First-principles data

[PBE+D3(BJ)] Bi2Se3, two-dimensional structure: EA = 5.00 eV
[DFT (PBEsol)] α′-CoFe(110) surface, 9.9 Å thick film: mean nearest-neighbor separation = 2.388 angstrom, slab thickness d between the centres of the outermost atoms = 7.971 angstrom, minimum interatomic distance = 2.328 angstrom
[DFT (PBE)] BaMgSe2 (space group #166): calculated maximum bandgap in the neighbourhood of the Fermi energy = 1.780 eV, calculated energy gap between occupied and unoccupied states = 1.780 eV
[r2SCAN+rVV10] Co2Ni3Al5 (space group #65): density of states within about 0.4 eV of the Fermi energy = 0.473 states/eV per atom
[DFT (PBEsol)] Cd5SeTe4 (space group #160) (remark: doubtful: the gap is so narrow that the bands may be inverted): orientationally averaged effective hole mass (harmonic average) = 0.089 m_0
[EAM (force field)] Fe2Co5 (space group #12): lowest zone-center optical phonon frequency (negative if imaginary) = 112.9 cm^-1
[DFT (PBEsol)] GaAlNAs (space group P3m1), (11-20) surface, 5.4 Å film: surface formation energy = 0.47 J m⁻²
[DFT (PBE)] ZnS(11-20) surface (space group #160), 5.8 Å thick film: surface formation energy = 0.42 J m⁻²
[PET-MAD-S 1.6 (machine-learned potential)] Ga2AlSbAs2(11-20) surface (space group #156), 8.2 Å thick film: surface formation energy = 0.64 J m⁻²
[DFT-LDA] BiCrS2Br2 (space group Pmm2): net magnetization = 0.50 μ_B/atom
[r2SCAN meta-GGA] TiGeSi (space group Fdd2): density of states within about 0.2 eV of the Fermi energy = 0.342 states/eV per atom
[DFT (PBEsol)] ScGaO3 (space group #161), N-for-O substitution (NO), x_N = 16.7%: net spin magnetic moment per cell = 1 μB, highest spin magnetic moment among all atomic sites = 0.584 μB
[DFT (PBE)] NiCuAl (space group Imm2), (100) surface, 9.7 Å film: electron work function = 4.32 eV
[DFT (PBEsol)] MoB(110) surface (space group #141), 4.4 Å thick film: surface formation energy = 3.05 J m⁻²
[DFT (PBE)] φ-AgIn2 (space group I4/mcm), (101) surface, 4.5 Å film: surface formation energy = 0.51 J m⁻²
[DFT-LDA] AlBN2 (space group #26), neutral N vacancy (VN) (next to 2 Al and 2 B), 64-atom cell, chemical potentials of the pure elements (remark: doubtful: it includes the strain energy of another functional's geometry): E_f = 5.79 eV
[SevenNet-0+D3(BJ) (machine-learned potential)] Bi2Sb2Se3Te3, I substituting for Te (site 2 of 3) in a sheet, 1 in 6: energy of substitution = -0.63 eV
[DFT (PBEsol)] SiO2 (space group P21), neutral O vacancy (site 4 of 4), 36-atom cell, O-rich (remark: doubtful): E_f = 5.15 eV
[DFT (PBEsol)] KInTe2 (space group #140): cell volume per atom = 33.3 Å3/atom; vs experiment: volume 33.78 Å³/atom (296 K, diffraction)
[SevenNet-l3i5 (machine-learned potential)] Ta3Mn3Sb2 (space group #25): cell volume per atom = 16.9 Å3/atom
[PET-MAD-S 1.6 (machine-learned potential)] Mg4SiGe (space group #123): Debye temperature ΘD from the average sound velocity = 509.3 K
[DFT (PBEsol)] tetragonal AgGaS2(110) surface, 18.0 Å thick film: calculated lowest direct band-gap energy E_dir = 1.352 eV; vs experiment: bulk AgGaS2 (I-42d): band gap 2.76 eV (298 K)
[revPBE] InBF4 (space group Pnma), neutral F vacancy (site 2 of 3), 24-atom cell: calculated maximum bandgap in the neighbourhood of the Fermi energy = 2.172 eV, calculated energy gap between occupied and unoccupied states = 0.923 eV
[DFT (PBEsol)] anatase IrO2(110) surface, 8.2 Å thick film: density of states within about 0.2 eV of the Fermi energy = 0.595 states/eV per atom
[DFT-LDA] LiAl (space group #141), neutral Al vacancy (VAl), Al-rich chemical potentials, 32 atoms per supercell, biaxial ε∥ = -0.75% in (001): E_f = 0.90 eV
[PBE+D3(BJ)] Sb2S3 (space group C2/m): calculated Eg = 0.78 eV; vs experiment: Sb2S3 (Pnma): band gap 1.7 eV (0 K)
[r2SCAN meta-GGA] oP10-FeB4: lattice parameter a = 4.515 angstrom, lattice parameter b = 5.254 angstrom, c = 3.001 angstrom; vs experiment: a = 4.579, b = 5.298, c = 2.999 Å (orthorhombic Pnnm, single crystal X-ray diffraction, on the paper's own axes)
[DFT-LDA] Cd2SeTe(11-20) surface (space group #156), 13.3 Å thick film (remark: doubtful: it includes the strain energy of another functional's geometry): surface formation energy = 0.35 J m⁻²
[BLYP] Sc3InAlGaN6 (space group Cm) (remark: doubtful: it includes the strain energy of another functional's geometry): mixing enthalpy with respect to Cm Sc3InAl2N6 and Cm Sc3InGa2N6 = 1.729 meV atom⁻¹
[r2SCAN+rVV10] Ti2HfCN2 (space group Immm): density of states within about 0.2 eV of the Fermi energy = 0.320 states/eV per atom
[DFT (PBE)] Si3C2Ge (space group I-4m2), (100) surface, 8.1 Å film: density of states within about 0.2 eV of the Fermi energy = 0.184 states/eV per atom
[MACE-MPA-0 (machine-learned potential)] Ca3CdO4 (space group #65), Cl-for-O substitution (ClO) (next to 5 Ca and 1 Cd), substituted fraction x = 1/16: energy of substitution = 2.60 eV